Simulation summary

A-type lutetium(III) oxide(0001) surface (17.2 Å thick layer) was studied in DFT (PBE), where its electron affinity equals 2.69 eV. Experiment gives Lu2O3 (Ia-3) an electron affinity of 2 eV.

Within r2SCAN meta-GGA, HfZrCN(11-20) surface (R3m) (9.7 Å thick layer) is found to have a surface energy of 3.32 J/m².

Within PBE+D3(BJ), an As dopant on a Te site (next to 3 Ta) in TaW₃S₆Te₂ (P3m1) (sublattice concentration 1/6) is found to have a lattice constant a of 3.210 Å, a lattice constant c of 25.35 Å, a mean distance from the doped site to its 3 nearest neighbours of 2.787 Å and a change in volume per atom of -1.066 %.

Within PET-OMat-S (machine-learned potential), InAl₂PAs₂(100) surface (Imm2) (4.1 Å thick layer) is found to have a surface energy of 0.53 J/m².

Within DFT (PBE), a neutral Si vacancy defect (site 3 of 3) in Ge₃Si₃N₈ (Pm) (28 atoms per supercell, pure elements as reference) is found to have a formation energy of 10.95 eV.

A N dopant on an O site (next to 1 Ti) in lead zirconate titanate 50/50 (P4mm) (8.33% N-doped) was studied in r2SCAN meta-GGA, where its net spin moment of the cell equals 1 μB and its largest spin moment on one atom equals 0.517 μB.

Within PET-MAD-S 1.6 (machine-learned potential), a Zn dopant on an Al site in Li₂AgAl (F-43m) (sublattice concentration 1/8) is found to have a substitution energy of 0.03 eV.

Within DFT (PBEsol), Ga₃PAsSb(11-20) surface (P3m1) (4.1 Å thick layer) is found to have an ionization energy of 5.19 eV.

Zr₂Ni (I4/mcm) was studied in r2SCAN meta-GGA, where its density of states within about 0.2 eV of the Fermi level equals 0.936 states/eV per atom.

Within SevenNet-0 (machine-learned potential), Y₃AlIn₂N₆ (P3m1) is found to have a volume of 16.5 Å³ per atom.

The (11-20) surface of RbPb2AsBr2 (P-6m2) (4.3 Å film) was studied in r2SCAN+rVV10, where its ionization energy equals 4.44 eV.

Within PBEsol+D3(BJ), a neutral Al-on-In antisite in InGa2AlP4 (Amm2) (32-atom cell, from the pure elements) (remark: doubtful: it includes the strain energy of another functional's geometry) is found to have a formation energy of -0.86 eV.

tetragonal diplatinum silicide(100) surface (5.9 Å thick layer) was studied in DFT (PBEsol), where its surface energy equals 1.79 J/m².

Within DFT (PBEsol), TiGeSi2N4O2 (P1) (remark: doubtful) is found to have a hole mass (harmonic mean over directions) of 2.955 m_e.

The neutral O self-interstitial in barium aluminum tantalate (P4/mmm) (30 atoms per supercell, pure elements as reference) was studied in DFT (PBEsol) (remark: doubtful: it includes the strain energy of another functional's geometry), where its formation energy equals 1.70 eV.

Within DFT (PBEsol), a Sc dopant on a Zr site (site 3 of 3) in Hf₃Zr₂Sn (Pmm2) (sublattice concentration 1/8) is found to have a substitution energy of -0.03 eV.

Within LAK, a two-dimensional structure of SnPt₂S₂Te₄ is found to have an ionization energy of 5.56 eV.

Within DFT (PBEsol), a neutral Si vacancy defect (site 1 of 9) in Si₃C (P3m1) (supercell of 36 atoms, under carbon-rich conditions) is found to have a formation energy of -0.79 eV.

ScInN₂ (I4₁/amd) was studied in PW91, where its formation energy equals -0.98 eV per atom.

A Ge dopant on a P site (site 3 of 3) in In₃Ga₂P₃As₂ (Cm) (sublattice concentration 1/9) was studied in DFT-LDA, where its theoretical gap between filled and empty levels equals 0.000 eV.

A two-dimensional structure of CrPSe₄ (C2/m) (2L) was studied in DFT-LDA, where its cleavage energy equals 0.21 J/m².

alpha-trisilicon tetranitride was studied in DFT (PBEsol), where its theoretical widest gap near the Fermi level equals 4.515 eV and its theoretical gap between filled and empty levels equals 4.515 eV. Measurements on Si3N4 (P31c) find an optical gap of 5.6 eV (powder, diffuse reflectance edge).

Within r2SCAN meta-GGA, GaAlSb₂(010) surface (Cm) (11.2 Å thick layer) (remark: doubtful: it includes the strain energy of another functional's geometry) is found to have a surface energy of 0.37 J/m².

A P dopant on a Se site (site 4 of 4) in HfZrSe₄ (P-3m1) (sublattice concentration 1/24) was studied in PBE+D3(BJ), where its substitution energy equals 1.79 eV.

Within PET-OMat-S (machine-learned potential), TaGeSi (C2) is found to have a formation energy of -0.33 eV per atom.

A neutral Te vacancy (site 6 of 6) in MgZn5Te6 (P1) (24-atom cell) was studied in DFT (PBEsol), where its mean outward shift of the defect site's first shell of neighbours equals -0.290 Å and its largest shift of a host atom equals 0.841 Å.

Within DFT (PBEsol), W₄TaMo₃ (Pm) is found to have a volume of 16.0 Å³ per atom.

Within DFT (PBEsol), TaNb3 (Fm-3m) is found to have a density of states within about 0.4 eV of the Fermi level of 1.345 states/eV per atom, a shear modulus (Hill average) of 44.38 GPa, a Young's modulus (Hill average) of 123.4 GPa, a highest zone-centre vibration of the computed cell of 211.4 cm⁻¹, an energy of mixing from Ta and Nb in the Im-3m structure of -1.791 meV/atom and a Poisson's ratio (Hill average) of 0.391.

A neutral Ba vacancy defect in 2H-barium cobaltate (P6₃/mmc) (30 atoms per supercell, pure elements as reference) was studied in DFT (PBE) (remark: doubtful: it includes the strain energy of another functional's geometry), where its formation energy equals 7.24 eV.

Within PET-OMat-S (machine-learned potential), a neutral Sr vacancy defect in SrZrN₂ (R-3m) (28 atoms per supercell, pure elements as reference) is found to have a formation energy of 3.77 eV.

PbSiC₂ (R3m) was studied in PET-MAD-S 1.6 (machine-learned potential), where its volume equals 14.2 Å³ per atom.

Within r2SCAN meta-GGA, Ba₂PdO₃ (Immm) is found to have a volume of 17.5 Å³ per atom. In the lab, Ba2PdO3 (Immm) shows a volume of 17.39 Å³/atom (diffraction).